Co₂Fe₃, (0001)-oriented film, approximately 8 Å thick, {111} in cubic notation, with nickel replacing the outermost cobalt
functional: DFT-LDA
net spin moment: 2.07 Bohr magnetons per atom

Ag₂ReCl₆ in R3̄, no. 148
functional: SCAN
net spin moment: 0.33 Bohr magnetons per atom

CoFeO₄ in P2/m, no. 10, atomically thin sheet, number of layers: 2
functional: optB88-vdW
net spin moment: 0.50 Bohr magnetons per atom

FeNi in R3̄m, no. 166
functional: DFT (PBEsol)
net spin moment: 1.57 Bohr magnetons per atom
experimental value: FeNi (alloy, Fm-3m): saturation moment per atom 1.64 μB (magnetic induction)

PtCo₂Fe in C2/m, no. 12, (010) slab, film thickness 3.9 Å
functional: DFT-LDA
net spin moment: 1.71 Bohr magnetons per atom

SmNaS₂ in R3̄m, no. 166
functional: DFT-LDA
net spin moment: 1.25 Bohr magnetons per atom

CrTaHfN₃ in Imm2, no. 44, (010) slab, film thickness 8.7 Å
functional: AM05
net spin moment: 0.28 Bohr magnetons per atom

FeTiI₆ in R3, no. 146
functional: rVV10
remark: doubtful
net spin moment: 0.50 Bohr magnetons per atom

CuAl2-type chromium diantimonide, (101) slab, film thickness 6.5 Å
functional: DFT (PBE)
net spin moment: 0.96 Bohr magnetons per atom

CoMg₃Si₂O₈ in Pmc2₁, no. 26
functional: WC
net spin moment: 0.21 Bohr magnetons per atom

NiMnTe₂ in P3̄m1, no. 164
functional: MS2
remark: doubtful
net spin moment: 0.77 Bohr magnetons per atom

ZnMnBr₄ in P2/m, no. 10, atomically thin sheet, 1L
functional: DFT-LDA
net spin moment: 0.83 Bohr magnetons per atom

vanadium(III) oxychloride (VOCl) in Pmmn, no. 59, atomically thin sheet, number of layers: 2
functional: DFT-LDA
net spin moment: 0.67 Bohr magnetons per atom

O'3-NaNiO2 in C2/m
functional: DFT (PBEsol)
net spin moment: 0.25 Bohr magnetons per atom

AlCuMn₂ in Pmmm, no. 47, (110) slab, film thickness 6.4 Å
functional: DFT (PBEsol)
net spin moment: 1.62 Bohr magnetons per atom

Cu₂CoTi in Pmmm, no. 47, (110) slab, film thickness 4.3 Å
functional: DFT-LDA
remark: doubtful
net spin moment: 0.08 Bohr magnetons per atom

spinel MnFe₂O₄ in Fd3̄m, no. 227
functional: PW91
remark: not the ground state
net spin moment: 1.64 Bohr magnetons per atom
experimental value: saturation moment per atom 0.641 μB (spinel, polycrystal, 4.1 K, quenched from 1150 C)

MgFeF4 in Cmmm, (100) surface, 13.4 Å film
functional: DFT (PBEsol)
net spin moment: 0.67 Bohr magnetons per atom

Co2PdNi in Pmmm, (110) surface, 4.2 Å film
functional: DFT (PBE)
net spin moment: 1.19 Bohr magnetons per atom

CdI2-type iron(II) bromide, atomically thin sheet, number of layers: 4
functional: r²SCAN+rVV10
net spin moment: 1.33 Bohr magnetons per atom

Al₃NiPtCo in Amm2, no. 38, (010) slab, film thickness 4.1 Å
functional: DFT (PBEsol)
net spin moment: 0.00 Bohr magnetons per atom

strontium manganite (SrMnO₃) in P6₃/mmc, no. 194
functional: DFT (PBE)
remark: not the ground state
net spin moment: 0.60 Bohr magnetons per atom

Co3Se4 in C2/m, (001) surface, 10.6 Å film
functional: DFT (PBEsol)
net spin moment: 0.08 Bohr magnetons per atom

PbFeRu₂ in Fm3̄m, no. 225, (110) slab, film thickness 8.8 Å
functional: r2SCAN meta-GGA
net spin moment: 1.18 Bohr magnetons per atom